DFT results

Within LDA, a (11-20)-oriented ordered Si0.5Ge0.25Sn0.25 surface (space group P3m1, trigonal) (6.1 Å film, hydrogen-capped) is found to have an electron affinity of 3.19 eV.

Within GGA-PBEsol, a (100)-oriented ordered Hf0.5Zr0.5O2 surface (space group Pmmn, orthorhombic) (8.9 Å film) is found to have a valence band maximum below the vacuum level of 5.12 eV.

Within rev-vdW-DF2, a 2D sheet of BN (space group P-6m2, hexagonal) (1 layer) is found to have an electron effective mass m* of 0.96 m_e.

Neutral H_i in chalcopyrite LiInTe2 (space group I-42d, tetragonal) (32-atom cell, from the pure elements) was studied in GGA-PBEsol, where its ΔEf equals 1.65 eV.

Neutral Zr_Mo in ZrMo2 (space group I41/amd, tetragonal) (under -0.8% of biaxial strain in the (001) plane, 24-atom cell, Zr-rich) was studied in optB88-vdW (remark: doubtful: it includes the strain energy of another functional's geometry), where its ΔEf equals 0.71 eV.

Within LDA, neutral V_Hf in ordered Hf0.5Zr0.5C (space group Pmmn, orthorhombic) (32-atom cell) is found to have an electronic density of states near the Fermi level (within about 0.4 eV) of 0.255 states/eV per atom.

A 2D sheet of GeI2 (space group R-3m, rhombohedral) (1 layer) was studied in LDA (VWN), where its calculated minimum vertical band gap equals 2.469 eV. As measured, bulk GeI2 (P-3m1) has a band gap of 2.59 eV (optical measurement).

A (110) film of GaAs (about 10 Å thick, with Sb for the outermost As) was studied in HSE06@PBE, where its valence band maximum below the vacuum level equals 4.77 eV.